First-principles data

According to r²SCAN+rVV10, ThOF2 in I4_1/amd has a volume of 14.0 Å³ per atom.

According to r²SCAN, PbBiVO5 in C2/m has a volume of 15.2 Å³ per atom.

At the r²SCAN level, Y2Pt3Al in R-3m shows a volume of 18.5 Å³ per atom.

At the r²SCAN level, Zr3Ni4Sb4 in I-42m shows a volume of 20.1 Å³ per atom.

At the r²SCAN+U level, MnTcO3 in R3 shows a volume of 11.2 Å³ per atom.

According to r²SCAN+rVV10, Ta7WBTe in Cmcm has a volume of 17.3 Å³ per atom.

According to r²SCAN+rVV10, Cs4KBr5 in R-3m has a volume of 44.4 Å³ per atom.

Experimentally, Sr2FeMoO6 (I4/mmm) has a volume of 12.28 Å³/atom (diffraction). At the r²SCAN+U level, Sr2FeMoO6 in P2_1/c shows a volume of 12.5 Å³ per atom.

In the lab, HgO (Imm2) shows a volume of 16.13 Å³/atom (diffraction). According to r²SCAN+rVV10, HgO in Cmcm has a volume of 16.3 Å³ per atom.

At the r²SCAN level, Hg2Nb3TeS6 in P-62m shows a volume of 20.8 Å³ per atom.

At the r²SCAN+D4 level, P2ICl7 in P21 shows a volume of 30.1 Å³ per atom.

According to r²SCAN, LiBe2 in Fd-3m has a volume of 10.2 Å³ per atom.